compound & symmetry & system & functional & remark & resistivity ρ at 300 K [μΩ·cm] & experiment \\
\hline
AlRuMo2 & Immm, orthorhombic & - & DFT-PBEsol & - & 11.4 & - \\
Ti2ZrC3 & Immm & on the lattice of Ti2VC3 & DFT-r2SCAN & - & 9.5 & - \\
Ta2V & P-3m1, trigonal & on the lattice of VMo2 & DFT-PBEsol & - & 17.2 & - \\
Ga2InAuBa & Imm2, orthorhombic & - & DFT-r2SCAN & - & 21.6 & - \\
SrLaSi4 & I-4m2 & - & DFT-r2SCAN & - & 28.0 & - \\
PtIrScMg & F-43m, cubic & - & DFT-PBEsol & - & 7.5 & - \\
Ti3MoSi2 & P4/mmm & - & DFT-r2SCAN & - & 70.4 & - \\
Mg2RhAu4 & I4/mmm & - & DFT-PBEsol & - & 12.8 & - \\
fluorite-type LuH2 & Fm-3m, cubic & +3% shear strain between [001] and [110] & DFT-PBEsol & - & 11.6 & unstrained LuH2 (cubic fluorite, Fm-3m): resistivity = 9.3 μΩ cm (295 K, four-probe resistivity) \\
RuMoBaAs2 & I-4m2, tetragonal & - & DFT-r2SCAN & doubtful & 148.2 & - \\
SnAu2Sc & P4/mmm, tetragonal & - & DFT-r2SCAN & - & 21.1 & - \\
ordered PdIn0.5Al0.5 & Fm-3m, cubic & - & DFT-r2SCAN & doubtful: two programs disagree under PBEsol & 9.7 & - \\
AgPt4Sr & F-43m, cubic & - & DFT-PBEsol & - & 27.9 & - \\
Mo3Nb2Hf & Amm2, orthorhombic & - & DFT-PBEsol & - & 12.7 & - \\
AlHfY & P4/nmm, tetragonal & - & DFT-PBEsol & - & 79.7 & - \\
MoNb5N6 & P-62m & - & DFT-PBEsol & - & 16.6 & - \\
Al4NiRhRu2 & Pmm2, orthorhombic & -3% uniaxial strain along [100] & DFT-PBEsol & - & 5.4 & - \\
SnInNi2 & P4/mmm, tetragonal & - & DFT-PBEsol & - & 19.3 & - \\
RhW & P4/mmm, tetragonal & - & DFT-r2SCAN & - & 7.2 & - \\
IrW & I41/amd, tetragonal & - & DFT-PBEsol & - & 18.4 & - \\
B20 AlPt & P213, cubic & - & DFT-PBEsol & - & 23.9 & resistivity = 51 μΩ cm (cubic chiral B20 (FeSi type), single crystal, 300 K, electrical transport) \\
AlNiY & P-62m, hexagonal & - & DFT-PBEsol & - & 42.6 & - \\
Pt2MgSrSi2 & P-3m1, trigonal & - & DFT-r2SCAN & - & 16.5 & - \\
PdNbTa & P4/nmm, tetragonal & - & DFT-r2SCAN & - & 20.0 & - \\